First-principles data

Q: What does r2SCAN+D3 give for Sc2Co [I4/mcm]?
A: The mean atomic volume is 18.3 Å^3/atom.
In the lab, Sc2Co (I4/mcm) shows a volume of 19.04 Å³/atom (diffraction).

Q: What does SCAN give for the potassium silver indium selenide K2AgIn3Se6 [C2/c]?
A: The mean atomic volume is 30.3 Å^3/atom.
Experiment gives it a volume of 29.69 Å³/atom (293 K, diffraction).